According to SCAN, cubic ScAuGe (F-43m) has a calculated bandgap energy of 0.43 eV.
At the PBE0@PBE level, trigonal ordered In0.125Ga0.625Al0.25S (P3m1) shows a calculated bandgap energy of 2.60 eV.
According to GW (G0W0 from PBE), marcasite-type OsSb2 has a calculated bandgap energy of 0.76 eV. When it is measured, the optical gap is 0.21 eV (at 298 K, by diffuse reflectance).
At the GLLB-SC level, cubic CsTlCl3 (Fm-3m) shows a calculated bandgap energy of 1.70 eV. As measured, CsTlCl3 (perovskite) has an optical gap of 2.5 eV (approximate value).
At the PBE level, monoclinic MnCl2 (C2/m) shows a calculated bandgap energy of 1.95 eV.
According to PBE, a 2D form of GeSSe (on the lattice of SnSSe) has a calculated bandgap energy of 0.50 eV.
At the r2SCAN level, trigonal AgSbOTe (P3m1) shows a calculated bandgap energy of 0.00 eV.
According to PBE, trigonal Y2AlN3 (P-3m1) (at 8 GPa) has a calculated bandgap energy of 0.39 eV.
At the optB88-vdW level, WHfS3Se (P3m1) (on the lattice of WTiS3Se) shows a calculated bandgap energy of 0.00 eV.
At the PBE+SOC level, OsSi (Pm-3m) (+4.5% shear strain between [110] and [001]) shows a calculated bandgap energy of 0.00 eV. In the lab, unstrained OsSi (cubic FeSi type, P213) shows a band gap of 0.34 eV (300 K).
According to HSE06@PBE, orthorhombic ordered Hg0.25Zn0.75Te (Amm2) (-2% uniaxial strain along [010]) has a calculated bandgap energy of 1.47 eV.
At the LDA (VWN) level, tetragonal WSi2 (I4/mmm) shows a calculated bandgap energy of 0.00 eV. When WSi2 (hexagonal, P6222) is measured, the band gap is 0.4 eV (film, from temperature dependence of resistivity, resistivity versus temperature).
At the HSE06@PBE level, monoclinic ZnGeN2 (P21/c) shows a calculated bandgap energy of 2.77 eV. As measured, ZnGeN2 (Pna21) has a band gap of 3.2 eV (powder, diffuse reflectance at room temperature).
At the HSE06@PBE level, a sheet of WMoTe4 (+0.5% biaxial strain in its plane) shows a calculated bandgap energy of 1.60 eV.
According to PBEsol, monoclinic Nb6As5P (C2) (+2% biaxial strain in the (001) plane) has a calculated bandgap energy of 0.00 eV.
According to PBE0@PBE, rhombohedral CaAl2SnO6 (R32) (at 10 GPa) has a calculated bandgap energy of 3.56 eV.
According to PBE, trigonal HfVPtSe6 (P3m1) (+2% biaxial strain in the (11-20) plane) has a calculated bandgap energy of 0.00 eV.
At the r2SCAN+SOC level, trigonal Ti3W3Al2C4 (P-3m1) (-2.25% biaxial strain in the (10-10) plane) shows a calculated bandgap energy of 0.00 eV.
At the r2SCAN+D4 level, rhombohedral Sb (R-3m) (-1% biaxial strain in the (0001) plane) shows a calculated bandgap energy of 0.00 eV. Measurements on unstrained Sb (amorphous) find a band gap of 0.1 eV.
According to HSE06@PBE, 19H-SiC (P3m1) (+1.5% uniaxial strain along [0001]) has a calculated bandgap energy of 2.86 eV. Experiment gives unstrained SiC (α, P63mc) a band gap of 2.9 eV (indirect, approximate).
At the HSE06 level, cubic BaTiO3 (Pm-3m) shows a calculated bandgap energy of 3.02 eV. As measured, it has a band gap of 3.41 eV (thermal gap from high-temperature equilibrium conductivity (above 600 C), conductivity minimum vs PO2).
According to WC, tetragonal PbGeSeTe (P4/mmm) (on the lattice of SnGeSeTe) has a calculated bandgap energy of 0.00 eV.
At the PBE level, tetragonal ordered Hf0.75Ti0.25S2 (I-42m) (at 6 GPa) shows a calculated bandgap energy of 0.57 eV.
At the HSE03 level, trigonal SnSi5C6 (P3m1) (-2.4% biaxial strain in the (10-10) plane) shows a calculated bandgap energy of 1.01 eV.